| formula | symmetry | case | measured | theory | computed direct gap E_g,dir [eV] |
|---|---|---|---|---|---|
| Pb3AsPO8 | R3m, rhombohedral | at 8 GPa | - | PBE0@PBE | 5.375 |
| YTlBr4 | Cmmm, orthorhombic | - | - | HSE06@PBE | 3.930 |
| BaAl2B2O7 | R32 | +1.5% biaxial strain in the (0001) plane | unstrained BaAl2B2O7 (R32): optical gap = 6.19 eV | HSE06@PBE | 6.427 |
| MgCdZnO3 | Imm2, orthorhombic | - | - | r2SCAN+rVV10 | 1.111 |
| InPO4 | P3121 | +3% shear strain between [1-100] and [11-20] | - | rev-vdW-DF2 | 3.201 |
| YGaAl2O6 | Cm, monoclinic | on the lattice of InGaAl2O6 | - | DFT-LDA | 3.628 |
| cesium niobate | R3m, rhombohedral | - | - | GW (G0W0 from PBEsol) | 5.577 |
| BeZn2S2Se | P3m1, trigonal | - | - | mBJ | 3.349 |
| ordered Hf0.25Ti0.75O2 | C222, orthorhombic | +2.25% uniaxial strain along [100], other dimensions held | - | HSE | 3.683 |
| Zn3SO2 | Cmc21, orthorhombic | - | - | mBJ | 3.082 |
| rocksalt barium telluride | - | -2.4% uniaxial strain along [001] | - | GW (G0W0 from PBE) | 2.948 |
| ordered Zr0.5Hf0.5O2 | P-4m2, tetragonal | - | - | HSE06@PBE | 6.333 |
| In3P2As | Imm2 | +1.5% uniaxial strain along [100] | - | HSE | 0.762 |
| ScGaN2 | P-4m2 | - | - | DFT-LDA | 2.974 |
| Ga2AlAs3 | Imm2, orthorhombic | - | - | GW (G0W0 from PBEsol) | 1.415 |
| Ba2ZrSnO6 | P4/mmm, tetragonal | +1% uniaxial strain along [100], other dimensions held | unstrained BaZr0.5Sn0.5O3 (alloy, Pm-3m): band gap = 4.2 eV (UV-vis diffuse reflectance at room temperature) | r²SCAN | 3.201 |